Computed values

1. Cu2TiTe3 (P2_1/m, No. 11): r2SCAN+D3(BJ) volume 24.0 Å³ per atom; vs expt.: Cu2TiTe3 (C2/m): volume = 23.34 Å³/atom (diffraction)
2. AgGaP2Se6 (P-31c, No. 163): HSE06+D3 volume 24.0 Å³ per atom; vs expt.: volume = 23.44 Å³/atom (diffraction)
3. PdRuF6 (R-3): DFT-PBEsol volume 12.8 Å³ per atom
4. ordered Mg0.4Zn0.6Se0.8Te0.2 (Cm, No. 8): DFT-PBEsol volume 25.0 Å³ per atom
5. NiSi (Pmmn): AM05 volume 11.2 Å³ per atom; vs expt.: NiSi (Pnma): volume = 12.15 Å³/atom (diffraction)
6. In5GaAsPSb4 (Cm, No. 8): N12 volume 30.8 Å³ per atom
7. Nb3Se12I (P4/mnc, No. 128): PET-OMat-S (machine-learned potential) volume 29.5 Å³ per atom; vs expt.: volume = 26.91 Å³/atom (diffraction)
8. PdCu3 (I4/mmm): DFT (r2SCAN) volume 12.4 Å³ per atom; vs expt.: PdCu3 (P4/mmm): volume = 12.50 Å³/atom (diffraction)
9. BaAu2Al3 (C2/m, No. 12): DFT (r2SCAN) volume 22.3 Å³ per atom
10. Ba2ScBiO2Te3 (Cm, No. 8): DFT-PBEsol volume 27.7 Å³ per atom
11. Zr3Co2Cu3 (P-62m, No. 189): EAM (force field) (remark: doubtful: it relaxed to a cell whose proportions differ from the given one's by over 8%) volume 15.3 Å³ per atom
12. ordered Mg0.25Cd0.75Te (Cm, No. 8): DFT-PBEsol volume 34.0 Å³ per atom
13. MnRe3Al2 (Amm2): DFT-PBEsol (remark: doubtful: it relaxed to a cell whose proportions differ from the given one's by over 8%) volume 13.5 Å³ per atom
14. Nb2TiVS2O6 (Amm2, No. 38): DFT (r2SCAN) volume 12.8 Å³ per atom
15. Ba2SrIn (I-4, No. 82): PET-OMat-S (machine-learned potential) volume 49.0 Å³ per atom
16. ZrNi2Si (P63/mmc): MACE-MPA-0 (machine-learned potential) volume 14.0 Å³ per atom
17. SrSn2Te3 (C2/m, No. 12): DFT-PBEsol (remark: doubtful: it relaxed to a cell whose proportions differ from the given one's by over 8%) volume 33.1 Å³ per atom
18. Mn9Si2Ge (P-3m1): r2SCAN+rVV10 volume 12.5 Å³ per atom
19. Mg4Ag5Bi (P4/mmm, No. 123): DFT (r2SCAN) volume 19.4 Å³ per atom
20. Nb4Ni (Fmmm, No. 69): MACE-MPA-0 (machine-learned potential) volume 16.7 Å³ per atom
21. AlZrTe (P4/nmm): MACE-MPA-0 (machine-learned potential) (remark: doubtful: it relaxed to a cell whose proportions differ from the given one's by over 8%) volume 22.1 Å³ per atom
22. Cd2GeSiP4 (I-4): hybrid DFT (HSE06) volume 21.8 Å³ per atom
23. CaMg2CdTe2Se2 (I4/mmm): DFT (r2SCAN) volume 25.6 Å³ per atom
24. Ba2SnO4 (Ama2, No. 40): DFT (r2SCAN) volume 19.4 Å³ per atom; vs expt.: Ba2SnO4 (I4/mmm): volume = 16.17 Å³/atom (diffraction)
25. ordered Ca2Al1.5Ga0.5O5 (Cm, No. 8): MACE-MPA-0+D3(BJ) (machine-learned potential) volume 11.5 Å³ per atom
26. Ag2HgSI2 (Cmc2_1, No. 36): DFT (r2SCAN) volume 31.7 Å³ per atom; vs expt.: volume = 30.60 Å³/atom (diffraction)
27. SrPdZnSn2 (P4/nmm, No. 129): r2SCAN+D3(BJ) volume 23.2 Å³ per atom
28. Ti3SiO (Cmcm, No. 63): SevenNet-l3i5 (machine-learned potential) volume 13.1 Å³ per atom
29. CsHg2TlSe4 (I222, No. 23): LAK volume 36.8 Å³ per atom
30. In4PN3 (P6_3mc, No. 186): DFT-PBEsol volume 17.5 Å³ per atom
31. ZnPbSe2 (P4/mmm): HISS volume 24.3 Å³ per atom
32. VWIrRh5 (Amm2, No. 38): PET-OMAD-S (machine-learned potential) volume 13.6 Å³ per atom